DFT results

With PET-OMAD-S (machine-learned potential), we obtain for GaAlSb2 in #156 a compression modulus of 49 GPa.
When LiInSe2 (orthorhombic, Pna21) is measured, the band gap is 2.86 eV (direct). With PBE+D3, we obtain for chalcopyrite lithium selenoindate in #122 a calculated Eg of 1.61 eV.
Calculations on beta-MoGe2 in I4/mmm (+1% biaxial strain in the (001) plane, other dimensions held) with PBE yield an electronic density of states near the Fermi level (within about 0.2 eV) of 0.270 states/eV per atom, an avg. Fermi velocity vF of 3.845 10⁵ m/s, a total energy per atom referenced to zero strain of 3.714 meV atom⁻¹ and an average in-plane stress (tensile positive) of 3.675 GPa.
Calculations on MgO in P42/mnm (on the lattice of ZnO) with PET-MAD-S 1.6 (machine-learned potential) yield a frequency of the lowest Γ-point optical mode (negative values denote imaginary frequencies) of 108.1 1/cm.
With LDA, we obtain for InGa3S4 in #156 a formation energy per atom of -0.77 eV/atom.
With PBEsol, we obtain for a freestanding sheet of HfSSe (+3.2% uniaxial strain along the shortest lattice vector) a direction-averaged hole mass mh (harmonic mean) of 0.193 m_e, a total energy per atom referenced to zero strain of 8.530 meV atom⁻¹ and a uniaxial stress as force per unit width (positive for tension) of 2.214 N/m.
With RPBE, we obtain for YPdAlO4 in #107 a calculated Eg of 0.00 eV.
With r2SCAN, we obtain for nickel disilicide in #225 (uniaxial strain ε = -1.5% along [001]) an electronic density of states near the Fermi level (within about 0.2 eV) of 0.272 states/eV per atom and an avg. Fermi velocity vF of 6.601 10⁵ m/s.
With PBE+D3(BJ), we obtain for GeSSe in P3m1 (+1% uniaxial strain along [11-20]) a mean atomic volume of 20.8 Å^3/atom.
With PBEsol, we obtain for TiTaRuCu in #99 an electronic density of states near the Fermi level (within about 0.2 eV) of 0.600 states/eV per atom, an avg. Fermi velocity vF of 2.837 10⁵ m/s, a modulus of rigidity (Hill average) of 73.91 GPa, an aggregate Young's modulus Y (VRH) of 198.4 GPa, a C11 of 325.5 GPa and a C12 of 142.2 GPa.
Calculations on InAl5N6 in #146 with PBE yield an electron band mass of 0.27 m_e.
With PBE, we obtain for ThCr2Si2-type PrCo2Si2 in I4/mmm (+0.8% biaxial strain in the (001) plane) (remark: doubtful: the reference from which the result counts may be unsound) a total energy per atom referenced to zero strain of -3.653 meV atom⁻¹.
With PBE, we obtain for HgCdSe2 in P3m1 a formation energy per atom of -0.43 eV/atom.
With r2SCAN, we obtain for AgCo2Ni in #25 (remark: doubtful: it includes the strain energy of another functional's geometry) a formation energy per atom of 0.31 eV/atom.
Calculations on Al2AsSb in #115 (+2% strain along [110], no Poisson relaxation) with PBEsol yield a nearest-neighbor distance averaged over all atoms of 2.550 angstrom, a shortest center-to-vertex distance in the Sb coordination polyhedron of 2.644 angstrom and a longest Sb–X distance (X = first-shell neighbor) of 2.644 angstrom.
Calculations on Ga2AlBAs4 in #8 with LAK yield a direction-averaged hole mass mh (harmonic mean) of 0.198 m_e.
With PBEsol, we obtain for distrontium copper trioxide in #71 a formation energy per atom of -2.18 eV/atom.
Calculations on α-caustic soda in #63 (ε_biax = +3% in the (001) plane) with PBEsol+D3(BJ) yield a calculated Eg of 2.77 eV.
Calculations on a freestanding sheet of HfSn2S5Se with PBE0@PBE yield an E_vac − E_CBM of 4.91 eV.
Calculations on ZrSn2S3Se3 in P3m1 with rev-vdW-DF2 yield a formation energy per atom of -0.76 eV/atom.
With WC, we obtain for L12 PdCu3 in Pm-3m an electronic density of states near the Fermi level (within about 0.2 eV) of 0.381 states/eV per atom.
Calculations on PtAuNi2Si2 in P3m1 with rSCAN yield an electronic density of states near the Fermi level (within about 0.2 eV) of 0.368 states/eV per atom.
In the lab, SrRuO3 (Pnma) shows an ordered moment of 1.4 μB (for Ru, at a low temperature, by neutron diffraction, on a powder). With PBE, we obtain for cubic SrRuO3 in Pm-3m an electronic density of states near the Fermi level (within about 0.2 eV) of 0.497 states/eV per atom, a DOS spin polarization near EF of 1.30 % and a largest atomic spin magnetic moment of 0.878 μ_B.
With PBEsol, we obtain for In2PAs in #115 (pressurized to 0.5 GPa) a mean atomic volume of 26.4 Å^3/atom.